InN, (10-10) face, film thickness 9.2 Å by r²SCAN → computed min. direct gap 0.472 eV; vs expt.: bulk InN (P63mc): band gap = 0.7 eV (approximate)
Mg3SnSe4 [I-42m, #121], (100) face, film thickness 12.3 Å by r2SCAN+D3(BJ) → computed min. direct gap 0.534 eV
InBP2 [R3m, #160], (11-20) face, film thickness 9.1 Å by HSE06 → computed min. direct gap 1.342 eV
HgGeSe [Pmn21], (110) surface, 6.6 Å film by HSE06 → computed min. direct gap 1.370 eV
GeSi2O6 [C2/c, #15] by PBEsol → computed min. direct gap 4.726 eV
SnZnGe2O6 [C2/c, #15] by vdW-DF-C09 → computed min. direct gap 2.286 eV
Na3LuCl6 [R-3] by HSEsol → computed min. direct gap 6.714 eV
ordered PbS0.5Se0.5 [P4/nmm, #129] by HSE06 → computed min. direct gap 0.778 eV; vs expt.: PbS0.5Se0.5 (alloy, Fm-3m): band gap = 0.33 eV (300 K)